Ru₃Ti₂ in I4/mmm
functional: r²SCAN+SOC
remark: doubtful: it includes the strain energy of another functional's geometry
ΔEf: -0.52 eV atom⁻¹

K₅H₄F in Immm
functional: r2SCAN
lowest zone-center optical phonon frequency (negative if imaginary): 75.87 cm-1
average high-frequency dielectric constant: 2.441
orientationally averaged refractive index in the long-wavelength limit: 1.562

Sn₂AsSe in R3̄m
functional: LDA
average volume per atom: 24.0 Å3/atom

Zn₃CdSSe₃ in P3m1
functional: PBEsol
remark: without LO-TO splitting
highest optical phonon frequency at Γ: 312 cm-1

NiGa₂S₄ (nickel thiogallate) in C2/m, -4.5% [010] uniaxial strain, lateral dimensions fixed
functional: HSE06
magnetic moment: 0.00 μB/atom

Au₄MnHf in C2/m, applied [010]–[100] shear of +3%
functional: HSE06
calculated electronic band gap: 0.00 eV

Mo₃Nb₅ in P4/mmm, biaxial ε∥ = -1%, (100) plane
functional: HISS
average volume per atom: 16.6 Å3/atom

LaYLuF3Br6 in Cm
functional: r²SCAN+D3(BJ)-ATM
remark: doubtful
directionally averaged hole effective mass (harmonic mean): 1.540 m0

CrV₃Zr₄Ge₄ in C2/m, at 5 GPa
functional: optPBE-vdW
average DOS within approximately ±0.4 eV of the Fermi level: 0.538 states/eV per atom

Ge₃P₄ in P4̄3m
functional: r2SCAN
ΔEf: 0.02 eV atom⁻¹

Pb₂La₂S₃OCl₂ in Pm
functional: r2SCAN
remark: doubtful
directionally averaged hole effective mass (harmonic mean): 1.913 m0

BaCaPdGa in R3m
functional: r2SCAN
electrical resistivity at 300 K: 71.8 micro-ohm cm

RhMoZr₂ in P4/mmm
functional: r2SCAN
electrical resistivity at 300 K: 28.8 micro-ohm cm

InCd₂LiTe₄ in I4̄2m
functional: optB88-vdW
bulk modulus K: 31 GPa

NaBiTi2O6 in Imm2
functional: SCAN+rVV10
ΔEf: -2.72 eV atom⁻¹

CdScCsF₆ in P312
functional: GAM
electron band mass: 0.65 m0

Ca₂Sr₃BaO₆ in C2/m
functional: SevenNet-l3i5+D3(BJ) (machine-learned potential)
ΔEf: -2.85 eV atom⁻¹

GaYCO in R3̄m, uniaxially strained by -1.5% along [11̄00]
functional: HSE06
calculated Eg (direct): 2.511 eV

CdCu₂GeSTe₃ in Cm
functional: SevenNet-0 (machine-learned potential)
ΔEf: -0.24 eV atom⁻¹

NaAuF₄ (sodium tetrafluoroaurate(III)) in I4/mcm
functional: r2SCAN
average volume per atom: 13.7 Å3/atom
experimental value: volume 13.90 Å³/atom (diffraction)

Ga₇P₃As₃Sb in R3m
functional: r²SCANh
calculated electronic band gap: 0.74 eV

B₆AsP₃Sb₂ in P1
functional: PBEsol
ΔEf: -0.04 eV atom⁻¹

NbW₂Ta₃ in P4/mmm
functional: SG4
average DOS within approximately ±0.2 eV of the Fermi level: 0.937 states/eV per atom

Ca₄S₃Se in P4/mmm, at 0.5 GPa
functional: PBEsol
calculated electronic band gap: 2.01 eV

HfTiSb in I4/mmm
functional: PET-MAD-S 1.6 (machine-learned potential)
ΔEf: -0.45 eV atom⁻¹

PbNi₂Pt in I4̄m2, lattice parameters set to PtNi₂Ga values
functional: MACE-MPA-0 (machine-learned potential)
lowest zone-center optical phonon frequency (negative if imaginary): 166.9 cm-1

FeVF₆ in R3̄, biaxial ε∥ = +1%, (0001) plane
functional: r2SCAN
remark: doubtful: the reference from which the result counts may be unsound
total energy per atom referenced to zero strain: -27.64 meV per atom

VZr₃O in Pm3̄m
functional: BLYP
average DOS within approximately ±0.2 eV of the Fermi level: 0.947 states/eV per atom

Hg₃BeS₂Se₂ in Fmm2, biaxial ε∥ = +2%, (001) plane
functional: HSE06
remark: without LO-TO splitting
highest optical phonon frequency at Γ: 515 cm-1

Tl₂SiCl₆ in Fm3̄m
functional: WC
ΔEf: -1.24 eV atom⁻¹

GaIn₂BSbP₃ in Pmm2
functional: PET-OMAD-S (machine-learned potential)
polycrystalline P-wave velocity: 4.805 km s⁻¹
S-wave velocity of the polycrystalline material: 2.522 km s⁻¹
θD^el: 300.0 K

SnGeSiN₄ in Imma
functional: PBEsol
ΔEf: -0.20 eV atom⁻¹